First-principles data

| Formula | Symmetry | System | Functional | Remark | Highest zone-center phonon frequency [cm⁻¹] | experiment |
|---|---|---|---|---|---|---|
| wurtzite AlN | P63mc | +1.6% uniaxial strain along [0001], other dimensions held | PET-OMat-S (machine-learned potential) | without LO-TO splitting | 691 | AlN (F-43m): highest zone-centre phonon 646 cm⁻¹ (film, infrared spectroscopic ellipsometry) |
| cubic TiH2 | - | - | PBE | without LO-TO splitting | 1286 | - |
| Ag9In2Ga | P2/m | - | MACE-MPA-0 (machine-learned potential) | doubtful; without LO-TO splitting | 138 | - |
| MnGeO3 | R3c | - | rigid-ion Morse (force field) | doubtful; without LO-TO splitting | 939 | - |
| Zr4Ni3P8 | P-4m2 | - | SevenNet-l3i5 (machine-learned potential) | without LO-TO splitting | 361 | - |
| W2Se3Te | P-3m1 | - | PBE+D3(BJ) | without LO-TO splitting | 300 | - |
| Ag2AlGaS4 | I-4 | - | r2SCAN | without LO-TO splitting | 433 | - |
| Pd2AuAg | C2/m | - | PBE | without LO-TO splitting | 188 | - |
| Ca2VN3 | C2/c | at 6 GPa | PBEsol | without LO-TO splitting | 972 | - |
| SrAgAs | P63/mmc | - | MACE-MPA-0 (machine-learned potential) | without LO-TO splitting | 167 | - |
| Cs2Pb2Cl3Br3 | P-4m2 | - | r2SCAN | without LO-TO splitting | 211 | - |
| WAs2 | I4/mmm | - | PBEsol | without LO-TO splitting | 199 | - |